Simulation summary

MgI₂O₆ [P3, no. 143] by HSE06@PBE => computed band gap 4.59 eV
Na₂Mg₂CS [P4mm, no. 99] by r2SCAN => computed band gap 1.13 eV
GeBiSb3Te7 [P3m1], +1.5% biaxial strain in the (0001) plane by rev-vdW-DF2 (remark: doubtful: the gap is so narrow that the bands may be crossed or inverted) => computed band gap 0.12 eV
In₄Se₃S [P3m1, no. 156] by GW (G0W0 from PBE) => computed band gap 0.91 eV
perovskite KMgF3 [Pm-3m] by WC => computed band gap 7.12 eV
BN [Fmm2], +1.5% biaxial strain in the (010) plane by PBE => computed band gap 3.34 eV [observed: unstrained BN (h-BN, P63/mmc): band gap = 5.9 eV (approximate)]
HfS₂ [P6₃mc, no. 186] by GW (G0W0 from PBE) => computed band gap 1.91 eV [observed: HfS2 (1T layered, P-3m1): band gap = 2.0 eV]
Ta5NbN6 [Cm] by optB86b-vdW => computed band gap 0.00 eV
GeSe, nanosheet, +1.6% uniaxial strain along the shortest lattice vector by PBEsol => computed band gap 0.87 eV
ZrSiO₄ [Cmmm, no. 65] by GW (G0W0 from PBE) => computed band gap 3.10 eV [observed: ZrSiO4 (I41/amd): band gap = 7.1 eV (estimate from synchrotron-excited luminescence spectra)]
TaNbMo2P4 [P3m1] by PBEsol => computed band gap 0.00 eV
TiRuV4W2O20 [Pm] by LDA (remark: doubtful: the gap is so narrow that the bands may be crossed or inverted) => computed band gap 0.07 eV
Cs2SnI6 [Fm-3m], -3% biaxial strain in the (001) plane, other dimensions held by WC => computed band gap 0.00 eV
HfTa₂Nb₂N₅ [I4/mmm, no. 139] by PBEsol+SOC => computed band gap 0.00 eV
Ga₃P₂As [P3m1, no. 156] by GW (G0W0 from LDA) => computed band gap 1.69 eV
GaFeO₃ [R3̄, no. 148] by LDA => computed band gap 0.80 eV [observed: GaFeO3 (Pna21): band gap = 2.3 eV (approximate value)]
CaLa₂TiO₆ [P2₁/c, no. 14], +0.75% uniaxial strain parallel to [010] by LDA => computed band gap 3.31 eV
Pb₂ZrSnO₆ [Pmm2, no. 25], with the lattice vectors of Pb₂TiSnO₆ by PBE => computed band gap 2.41 eV
Ga₄AsP₃ [P4̄3m, no. 215] by HSE06@PBE => computed band gap 1.92 eV [observed: GaP0.75As0.25 (alloy, F-43m): band gap = 2.12 eV (300 K, indirect, single-crystal epitaxial film, optical measurement)]
ScInAlN3 [P3m1], +0.5% biaxial strain in the (0001) plane by r2SCANh => computed band gap 2.85 eV
Cr2PSb [P-6m2], on the lattice of Cr2PAs by LDA => computed band gap 0.00 eV
TiWO₅ [Cc, no. 9], biaxially strained by +2.4% in the (100) plane by PBE+U => computed band gap 2.27 eV
YGe₂InTe₅ [P3m1, no. 156], biaxially strained by -3% in the (0001) plane by rev-vdW-DF2 => computed band gap 0.00 eV
SrAl2HfO6 [P4/mmm] by WC => computed band gap 2.15 eV
nitratine (NaNO₃) [R3̄c, no. 167] by HSE06@PBE => computed band gap 5.21 eV
InGaAl2Se6 [R3], -1% uniaxial strain along [11-20] by HSE06@PBE (remark: doubtful: the step to a band edge, which was taken from another method's bands, may not hold here) => computed band gap 0.98 eV
Mg₃Zn₅O₈ [Pm, no. 6], +2% uniaxial strain parallel to [001] by PW91 => computed band gap 1.73 eV
InGaSSe [R3m, no. 160], +3% uniaxial strain parallel to [112̄0] by GW (G0W0 from PBEsol) => computed band gap 1.40 eV
KTlO₂ [R3̄m, no. 166] by PW91 => computed band gap 0.85 eV
TaVS5 [I4mm], at 3 GPa by optB88-vdW => computed band gap 0.00 eV
Sr2HfMnO6 [P4/mmm] by PW91 (remark: not the ground state) => computed band gap 0.00 eV
GeS [Fm3̄m, no. 225], with the lattice vectors of GeSe by PBEsol (remark: doubtful: the gap is so narrow that the bands may be crossed or inverted) => computed band gap 0.05 eV [observed: unstrained GeS (Pnma): band gap = 1.8 eV (300 K)]